compound & symmetry & theory & result & experimental value \\
\hline
Lu$_2$SeF$_4$ & R$\bar{3}$m, #166 & r²SCANh & calculated energy gap 4.66 eV & - \\
iron(III) chloride & C2/c, #15 & r²SCAN+U+rVV10 & mean atomic volume 24.0 A^3/atom & FeCl3 (R-3): volume = 23.04 Å³/atom (diffraction) \\